Calculated properties

| formula | symmetry | system | theory | remark | result | experiment |
|---|---|---|---|---|---|---|
| calcium tellurite (CaTeO<sub>3</sub>) | P2<sub>1</sub>/c | - | r2SCAN | - | ΔE<sub>f</sub> -2.1 eV per atom | CaTeO3 (phase not stated): formation enthalpy -1123 kJ/mol, or -2.328 eV/atom |
| YFeIrSi<sub>2</sub> | I-4m2 | - | HISS+SOC | - | D(E) averaged from about 0.2 eV below to about 0.2 eV above E<sub>F</sub> 0.260 states/eV per atom | - |
| CrCu3Te4 | P-43m | - | PBEsol+DMFT | - | largest long-lived d-shell local moment in the paramagnetic state 1.694 μB; max. d-shell μ<sub>inst</sub> 2.620 μB; mass enhancement factor 2.739 | - |
| GdMnSi | P4/nmm | -1% biaxial strain in the (100) plane | PET-OMat-S (machine-learned potential) | - | energy difference ΔE with respect to the unstrained lattice 1.173 meV atom⁻¹; average in-plane normal stress (+ tensile, − compressive) -1.056 GPa | - |
| monoclinic benzene (C<sub>6</sub>H<sub>6</sub>) | - | under biaxial strain of +3% in the (001) plane | HSE06+D3 | - | lattice constant a 5.805 Å; unit-cell edge length b 5.729 Å; c-axis lattice parameter 7.652 Å; density ρ 1.102 g cm⁻³; average nearest-neighbor distance 1.083 Å; shortest C–neighbor distance in the first coordination shell 1.083 Å | - |
| In<sub>2</sub>Al<sub>5</sub>P<sub>5</sub>Sb<sub>2</sub> | R3m | +1.5% axial strain in the [11-20] direction | PET-OMat-S (machine-learned potential) | - | energy difference ΔE with respect to the unstrained lattice 1.417 meV atom⁻¹; σ<sub>uniaxial</sub> (tensile > 0) 1.229 GPa | - |
| NbRu<sub>4</sub>Ge<sub>3</sub> | I4/mmm | - | LDA | doubtful: it includes the strain energy of another functional's geometry | ΔE<sub>f</sub> -0.3 eV per atom | - |
| RbAgBr<sub>3</sub> | I4/m | +3% axial strain along [100] at fixed cross-section | HSE06 | - | D(E) averaged from about 0.2 eV below to about 0.2 eV above E<sub>F</sub> 0.160 states/eV per atom | - |
| La<sub>5</sub>SbBi<sub>4</sub> | I4/m | +2% axial strain along [001] at fixed cross-section | r2SCAN | - | average nearest-neighbor distance 3.304 Å; shortest La–neighbor distance in the first coordination shell 3.291 Å; longest La–neighbour distance in the first coordination sphere 3.385 Å | - |
| WTe<sub>2</sub>F | R-3m | - | HSE06 | doubtful: it includes the strain energy of another functional's geometry | ΔE<sub>f</sub> -0.2 eV per atom | - |
| H2GaCl5 | P1 | - | LDA | - | theoretical energy gap 4.2 eV | - |
| wurtz-stannite AgCd<sub>2</sub>GaS<sub>4</sub> | - | -2.4% axial strain in the [001] direction | r2SCAN | - | average volume per atom 23 Å³ per atom | unstrained AgCd2GaS4 (Pmn21): volume 23.30 Å³/atom (293 K, diffraction) |
| CsK<sub>2</sub>Cl<sub>3</sub> | P-3m1 | - | evGW@r2SCAN | - | theoretical lowest direct bandgap 8.965 eV | - |
| Pt<sub>2</sub>Si<sub>3</sub> | P6<sub>3</sub>/mmc | at a pressure of 4 GPa | AM05 | - | D(E) averaged from about 0.2 eV below to about 0.2 eV above E<sub>F</sub> 0.272 states/eV per atom | - |
| bismuth dioxide (BiO<sub>2</sub>) | P4<sub>2</sub>/mnm | initially in the rutile phase | RPA@r2SCAN | - | ΔE<sub>f</sub> -1.0 eV per atom | - |
| BaMg<sub>4</sub>GeSi<sub>2</sub> | P4/mmm | - | HSEsol | - | D(E) averaged from about 0.2 eV below to about 0.2 eV above E<sub>F</sub> 0.091 states/eV per atom | - |
| C<sub>2</sub>As<sub>2</sub>F<sub>12</sub>N<sub>2</sub>Te<sub>4</sub> | P2<sub>1</sub>/c | at a pressure of 2 GPa | rVV10 | without LO-TO splitting | maximum zone-center phonon frequency (no LO-TO splitting) 2292 cm^-1 | - |
| Sc3Mn2IrSnGe2 | Amm2 | +4.5% uniaxial strain along [010], other dimensions held | PBEsol | doubtful | energy difference ΔE with respect to the unstrained lattice 14.22 meV atom⁻¹ | - |
| Pb2ZrSnO6 | Pmm2 | -1% biaxial strain in the (001) plane | DD-RSH-CAM | - | theoretical lowest direct bandgap 4.641 eV | - |
| InAl<sub>2</sub>BP<sub>4</sub> | Imm2 | - | HSE06 | - | D(E) averaged from about 0.2 eV below to about 0.2 eV above E<sub>F</sub> 0.223 states/eV per atom | - |
| Ba<sub>2</sub>CoLiN | P4/mmm | - | PBEsol | - | ΔE<sub>f</sub> -0.3 eV per atom | - |
| MoPt<sub>3</sub> | Pm-3m | +1.5% biaxial strain in (001), no Poisson relaxation | PBEsol | - | total magnetic moment per atom 0.5 μB/atom | - |
| Ag<sub>2</sub>GaSbSe<sub>4</sub> | Cmme | - | PET-MAD-S 1.6 (machine-learned potential) | - | ΔE<sub>f</sub> -0.2 eV per atom | - |
| Co<sub>2</sub>CrGaO<sub>6</sub> | R3 | - | PBEsol | - | lattice constant a 4.857 Å; c-axis lattice parameter 13.16 Å; density ρ 6.217 g cm⁻³; average nearest-neighbor distance 1.905 Å; shortest Cr–neighbor distance in the first coordination shell 1.926 Å; longest Cr–neighbour distance in the first coordination sphere 1.963 Å | - |
| wolframite-type scandium tantalate | - | - | vdW-DF-C09 | doubtful | average electron effective mass 1.60 m0 | - |
| PbCdSe<sub>2</sub> | P3m1 | at a pressure of 4 GPa | SevenNet-l3i5 (machine-learned potential) | - | average volume per atom 31 Å³ per atom | - |
| YInS<sub>3</sub> | Cmc2<sub>1</sub> | - | LDA | - | ΔE<sub>f</sub> -1.4 eV per atom | - |
| Cu<sub>4</sub>AgAl<sub>5</sub> | P4/mmm | - | r2SCAN | - | B<sub>0</sub> 120 GPa | - |
| AgCuMgSiSe<sub>4</sub> | I-4 | - | PBEsol | - | m<sub>h</sub>* (harmonic average over directions) 0.283 m0; median optical transition energy 4.390 eV | - |
| C<sub>10</sub>H<sub>10</sub>Br<sub>4</sub>N<sub>2</sub>Zn | P2<sub>1</sub>/c | - | HSE06+D3(BJ) | - | average electron effective mass 4.08 m0 | - |
| La2Ir4GeSi3 | P-4m2 | -1.2% biaxial strain in the (001) plane | r2SCAN | - | out-of-plane strain ε<sub>⊥</sub> for the (001) orientation 1.200 % | - |
| NbSn<sub>4</sub> | I-42m | - | PET-OMat-S (machine-learned potential) | - | ΔE<sub>f</sub> 0.0 eV per atom | - |